- beta-mercury(II) sulfide [F-43m, no. 216]: PBEsol (remark: doubtful) mean nearest-neighbor separation 2.548 Å, average of the 4 shortest interatomic distances from the Hg site 2.548 Å
- Pb4As [I4/mmm, no. 139]: SevenNet-0 (machine-learned potential) average volume per atom 29.9 Å³/atom
- Cr2NaS4 [P2/m, no. 10]: HSE06 net magnetic moment μ 0.74 μ_B/atom
- WTiCN [R3m, no. 160]: r2SCAN average volume per atom 10.0 Å³/atom
- AlScN2 [P3m1, no. 156], on the lattice of InAlN2: PBEsol computed band gap 2.79 eV
- CeOTe [F-43m, no. 216]: PBEsol harmonic mean of the directional hole effective masses 1.279 m_e
- MnSnTi2O6 [R3]: PET-OMat-S (machine-learned potential) C44 17.85 GPa, Poisson's ratio (Hill) 0.378, polycrystalline longitudinal elastic wave velocity v_l 5.570 km s⁻¹, shear sound speed (polycrystalline) 2.471 km s⁻¹, Debye temperature from elastic constants 363.3 K
- CoMnZr12Te4 [P-62m, no. 189], +3% biaxial strain in the (0001) plane: AM05 electronic density of states near the Fermi level (within about 0.4 eV) 0.768 states/eV per atom
- MoTi2CN2 [Imm2, no. 44]: PBEsol average volume per atom 9.6 Å³/atom
- MoWSe2Te2 [P-6m2, no. 187], +1.5% biaxial strain in the (0001) plane: r²SCAN+D3(BJ) strain perpendicular to the (0001) plane -0.676 %
- Na4Cd2CS2 [P4/mmm]: PET-OMat-S (machine-learned potential) (remark: doubtful: the cell is unstable against strain in DFT) C11 57.04 GPa, C12 34.38 GPa, C13 7.85 GPa, C33 36.24 GPa, C44 10.68 GPa
- GeSi3C3Sn [P3m1, no. 156], +0.8% uniaxial strain along [11-20]: GFN1-xTB (tight binding) average volume per atom 14.4 Å³/atom
- PbHg2SeTe2 [Imm2]: PET-OMAD-S (machine-learned potential) heat of formation -0.15 eV per atom
- In4Ga2As3Sb3 [Amm2], at 3 GPa: PET-MAD-S 1.6 (machine-learned potential) average volume per atom 23.5 Å³/atom
- tantalum(V) oxide [Cmmm, no. 65]: LAK (remark: doubtful) electron effective mass m* 0.44 m_e
- Al4P3As [Amm2, no. 38], -3.6% biaxial strain in the (001) plane, other dimensions held: PET-OMat-S (machine-learned potential) strain energy 33.12 meV per atom, half-trace of the in-plane stress tensor (compression negative) -7.378 GPa
- Zn2Ge2AsP3 [C2, no. 5]: r2SCAN shortest As–neighbor distance in the first coordination shell 2.420 Å, first-shell As bond distance (max.) 2.444 Å
- sodium orthostannate [P-1, no. 2], +1% uniaxial strain along [001]: PBE computed band gap 2.08 eV
- SnCs2GeI6 [P4/m, no. 83], -2% uniaxial strain along [001]: PBE (remark: doubtful) strain energy 1.869 meV per atom
- MoSeTe [P-6m2], +2% biaxial strain in the (0001) plane: rev-vdW-DF2 average volume per atom 23.5 Å³/atom
- LiK3O2 [Pn-3m, no. 224]: LDA electron effective mass m* 0.41 m_e
- Hf3Ge [Pm-3n], on the lattice of Nb3Ge: PBE computed band gap 0.00 eV [experimental value: unstrained Hf3Ge (P42/n): band gap = 0 eV (metallic, no gap)]
- Sr3Ba3K2 [R3m, no. 160]: PBE heat of formation 0.10 eV per atom
- Cs2ClBr [P4/mmm, no. 123], -3% biaxial strain in the (001) plane: PBEsol unit-cell edge length a 5.701 Å, unit-cell parameter c 4.231 Å, density ρ 4.603 g/cc, mean nearest-neighbor separation 3.550 Å, shortest Cl–neighbor distance in the first coordination shell 3.550 Å, first-shell Cl bond distance (max.) 3.550 Å